Crystal & Symmetry & System & Method & Remark & Result & lab value \\
\hline
Tl$_{2}$YLaTe$_{4}$ & P2/m, no. 10 & - & vdW-DF-cx & doubtful & conduction-band effective mass 0.62 mₑ & - \\
RbScO2 & I-42d & - & DFT (PBEsol) & - & formation energy per atom -2.76 eV/atom & - \\
In$_{2}$CuSbSe$_{2}$ & I-4m2, no. 119 & - & r2SCAN+D3(BJ) & doubtful: it includes the strain energy of another functional's geometry & formation energy per atom -0.38 eV/atom & - \\
Al$_{4}$InAs$_{4}$Sb & I-4m2, no. 119 & on the lattice of GaAl4As4Sb & DFT (r2SCAN) & - & static k value 11.0 & - \\
SnCa$_{2}$O$_{4}$ & Pbam, no. 55 & -3% biaxial strain in the (001) plane & hybrid DFT (HSE06) & - & lowest ω$_{opt}$(Γ) (< 0 if imaginary) 112.5 cm^-1 & - \\
ScSbCr$_{2}$O$_{6}$ & R3, no. 146 & - & optB86b-vdW & not the ground state & largest local magnetic moment (spin contribution) 2.772 Bohr magnetons & - \\
SnAu & P-6m2, no. 187 & on the lattice of AuAl & N12 & - & density of electronic states g(E) within roughly 0.2 eV on either side of the Fermi level 0.425 states/eV per atom & - \\
Ga$_{4}$NP$_{2}$As & I-42m, no. 121 & +5.4% shear strain between [110] and [001] & DFT (PBEsol) & without LO-TO splitting & highest optical phonon frequency at Γ 548 cm^-1 & - \\
AlGa$_{2}$InAs$_{4}$ & Cm, no. 8 & - & r2SCAN+rVV10 & doubtful: it includes the strain energy of another functional's geometry & formation energy per atom -0.44 eV/atom & - \\
VTiSi & I4/mmm & - & r2SCAN+SOC & - & density of electronic states g(E) within roughly 0.2 eV on either side of the Fermi level 0.775 states/eV per atom & - \\
BiSI & C2/m, no. 12 & - & HSE06+D3(BJ) & - & formation energy per atom -0.68 eV/atom & BiSI (Pnma): formation enthalpy = -0.42 eV per atom (at 298 K, by electromotive force measurements) \\
RuO$_{4}$ & I-42m, no. 121 & at 3 GPa & PET-MAD-S 1.6+D3(BJ) (machine-learned potential) & without LO-TO splitting & highest optical phonon frequency at Γ 962 cm^-1 & - \\
Nb3Ru & Fm-3m & at 5 GPa & DFT (r2SCAN) & - & volume 16.3 Å3/atom & - \\
BiGa$_{2}$PO$_{8}$ & Cmmm, no. 65 & - & SevenNet-0 (machine-learned potential) & - & bulk modulus 124 GPa & - \\
Ga$_{2}$In$_{2}$AsSb$_{3}$ & Pmm2, no. 25 & - & rev-vdW-DF2 & doubtful: it includes the strain energy of another functional's geometry & formation energy per atom -0.09 eV/atom & - \\
CaLaNiCu & Amm2 & -4.5% uniaxial strain along [001] & PET-OMAD-S (machine-learned potential) & doubtful: it relaxed to a cell whose proportions differ from the given one's by over 8%; without LO-TO splitting & highest optical phonon frequency at Γ 199 cm^-1 & - \\
Li$_{2}$CaSrP$_{2}$ & P-3m1, no. 164 & - & DFT (PBEsol) & - & bulk modulus 50 GPa & - \\
CuLi$_{3}$ & Fm-3m, no. 225 & - & DFT (r2SCAN) & - & density of electronic states g(E) within roughly 0.2 eV on either side of the Fermi level 0.347 states/eV per atom; Fermi-surface average of v$_{F}$ 7.772 10⁵ m/s; direction-averaged Drude plasma frequency 6.462 eV; ρ$_{0λ}$ averaged over transport directions 10.18 10⁻¹⁶ Ω m² & - \\
InAuHf & F-43m, no. 216 & - & WC & - & m$_{h}$* (harmonic average over directions) 0.544 mₑ; polycrystalline shear modulus in the Voigt-Reuss-Hill approximation 57.28 GPa; Young's modulus E in the Hill approximation 149.5 GPa; c$_{11}$ 186.0 GPa; c$_{12}$ 98.34 GPa & - \\
Mo$_{5}$Nb & Cmmm, no. 65 & - & optPBE-vdW & - & calculated energy gap 0.00 eV & - \\
CdBe$_{4}$S$_{5}$ & I-4m2, no. 119 & - & TASK & - & calculated lowest direct band-gap energy E$_{dir}$ 4.089 eV & - \\
Nb$_{2}$TiN$_{3}$ & Cm, no. 8 & - & DFT (PBEsol) & - & lowest ω$_{opt}$(Γ) (< 0 if imaginary) 224.9 cm^-1; electron-phonon coupling strength λ 0.271; mean free path l$_{e}$ of conduction electrons at 300 K 5.603 nm & - \\
AlScO$_{3}$ & R-3c, no. 167 & - & DFT (r2SCAN) & - & lowest ω$_{opt}$(Γ) (< 0 if imaginary) -202.5 cm^-1; ε$_{∞}$ (isotropic average) 4.224; directionally averaged long-wavelength refractive index 2.055; refractive index difference n$_{e}$ − n$_{o}$ -0.092 & - \\
Cd$_{2}$Mg$_{4}$Te$_{5}$Se & P1, no. 1 & - & DFT (PBEsol) & - & polycrystalline longitudinal sound velocity 3.555 km s⁻¹; S-wave velocity of the polycrystalline material 1.689 km s⁻¹; Debye temperature from elastic constants 177.4 K & - \\
LaLuSi2O7 & C2 & on the lattice of YLuSi2O7 & DFT (PBEsol) & - & static k value 11.0 & - \\
Lu3BiO4Br4 & I4mm & - & DFT (PBEsol) & doubtful: it includes the strain energy of another functional's geometry & formation energy per atom -2.54 eV/atom & - \\
YLiTe$_{2}$ & R-3m, no. 166 & - & PET-MAD-S 1.6 (machine-learned potential) & - & bulk modulus 33 GPa & - \\
In6GaP2As5 & R3m & - & r2SCAN0 & - & calculated energy gap 1.16 eV & - \\
AlZn2SbSO5 & P1 & - & MACE-MPA-0+D3(BJ) (machine-learned potential) & without LO-TO splitting & highest optical phonon frequency at Γ 668 cm^-1 & - \\
PdZr$_{2}$Si$_{2}$ & Immm, no. 71 & - & PET-OMat-S (machine-learned potential) & - & bulk modulus 141 GPa & - \\
GaInB$_{2}$N$_{4}$ & I-42m, no. 121 & - & DFT (r2SCAN) & - & lowest ω$_{opt}$(Γ) (< 0 if imaginary) 209.2 cm^-1; ε$_{∞}$ (isotropic average) 5.868; directionally averaged long-wavelength refractive index 2.422; refractive index difference n$_{e}$ − n$_{o}$ 0.112 & - \\
GaCuC$_{4}$PN$_{3}$ & R3m, no. 160 & - & r2SCAN+D3(BJ)-ATM & - & max. Γ phonon freq. (computed cell) 2290 cm^-1 & - \\